Crystal, Symmetry, System, Theory, Remark, Result, measured
CsO3Cl(100) surface, Pmn21, film 16.4 angstroms in thickness, DFT-PBE, -, surface energy 0.1 J/m2, -
ordered Sn0.3Si0.7, R3m, "substitutional As on the Si site (AsSi) (site 7 of 7), As doping level: 4.76%", rVV10, -, "near-Fermi-level density of states (DOS, window half-width ≈ 0.4 eV) 0.129 states/eV per atom", -
alpha-GeTe(11-20) surface, -, film 10.4 angstroms in thickness, DFT-PBEsol, -, calculated minimum direct energy gap 0.573 eV, -
CdCl2-type NiCl2, R-3m, "sheet, 2 layers", LDA+U, -, conduction band minimum below the vacuum level 5.0 eV, -
zincblende GaAs, F-43m, -, MACE-MPA-0 (machine-learned potential), -, longitudinal sound velocity v_l (polycrystalline) 4.630 km s⁻¹; transverse sound velocity v_t of the polycrystalline aggregate 2.557 km s⁻¹; elastic Debye temperature θ_D 295.6 K, "longitudinal speed of sound 5.09 km/s (298 K), transverse speed of sound 3.35 km/s (single crystal, 300 K, piezoelectrically active shear mode), Debye temperature 345 K (cubic, 300 K)"
B1 LiCl(110) surface, -, film 16.1 angstroms in thickness, DFT-PBEsol, doubtful, mean nearest-neighbour distance 2.454 Å; closest atom–atom distance 2.350 Å, -
TiCrO4, Cmmm, "(100) surface, 6.4 Å film", DFT-PBEsol, -, magnetization M 0.3 μB per atom, -
HfGeSi4N8, I-4, -, DFT (LDA), doubtful: it includes the strain energy of another functional's geometry, E_f -1.1 eV atom⁻¹, -
Co2PtNi2(11-20) surface, R3m, film 7.7 angstroms in thickness, DFT-PBE, doubtful: it includes the strain energy of another functional's geometry, surface energy 2.4 J/m2, -
Ga3AsSb2(100) surface, I-4m2, film 6.3 angstroms in thickness, DFT (LDA), -, surface energy 0.7 J/m2, -
NaLiC2, Imm2, "(100) surface, 4.1 Å film", HSE06@PBE, -, conduction band minimum below the vacuum level 0.8 eV, -
ordered PbTe0.5S0.5, P4/mmm, -, DFT (r2SCAN), doubtful: the cell and its end members may not have kept one structure, formation energy referenced to the Fm-3m phases of PbTe and PbS 89.53 meV atom⁻¹, -
In2AlP2As, P3m1, -, PET-OMAD-S (machine-learned potential), -, min. optical phonon freq. at Γ (imag. as negative) 41.11 cm⁻¹, -
ordered Ga0.75Al0.25As(11-20) surface, P3m1, film 6.0 angstroms in thickness, HSE06+D3(BJ), -, calculated minimum direct energy gap 1.510 eV, "Ga0.75Al0.25As (alloy, F-43m): band gap 1.81 eV (film, 300 K, direct, reflectivity)"
TiNbO4(010) surface, Cmmm, film 13.6 angstroms in thickness, vdW-DF-C09, -, workfunction 4.4 eV, -
Sn2SiGe7, Cm, -, DFT (LDA), doubtful: it includes the strain energy of another functional's geometry, formation energy referenced to the C2/m phases of SnGe4 and SnSi4 5.334 meV atom⁻¹, -
Hg3Li, P63/mmc, "neutral Hg vacancy (VHg), 24-site supercell, μ_Li at the Li-rich limit", r²SCAN+SOC, doubtful: it includes the strain energy of another functional's geometry, E_form 0.3 eV, -
ordered Hf0.25Ti0.75Si2, C222, -, optB88-vdW, -, "near-Fermi-level density of states (DOS, window half-width ≈ 0.4 eV) 0.352 states/eV per atom", -
BiSb3Te6, Pm, "freestanding sheet, thickness of 2 layers", PBE+D3(BJ), -, calculated VBM–CBM gap 0.4 eV, "bulk BiSb3Te6 (alloy, R-3m): band gap 0.17 eV (FTIR absorption edge)"
BiTeI, P63mc, "sheet, 2 layers", PBEsol+D3, -, harmonic average of the effective mass of holes over crystal directions 0.901 m_0, -
MoTe2, -, "substitutional As on the Te site (AsTe) in a sheet, As doping level: 12.5%", hybrid DFT (HSE06), -, calculated ε(lowest unoccupied) − ε(highest occupied) 0.449 eV; largest atomic spin magnetic moment 0.259 Bohr magnetons, -
ordered Si0.5Ge0.5, Imm2, "substitutional As on the Ge site (AsGe) (site 1 of 5), As doping level: 20%", DFT-PBE, -, "lattice parameter a 3.963 Å; b lattice parameter 3.990 Å; lattice constant c 28.09 Å; doped-site bond distance d_avg, averaged over the 4 nearest neighbours 2.516 Å; volume change per atom 1.150 %", -
ordered GaP0.5As0.25Sb0.25(11-20) surface, R3m, film 10.2 angstroms in thickness, PBE0, -, conduction band minimum below the vacuum level 3.6 eV, -
Cu2H, C2/m, "neutral Cu vacancy (VCu), 36-site supercell, μ_H at the H-rich limit", MACE-MPA-0 (machine-learned potential), -, E_form 0.5 eV, -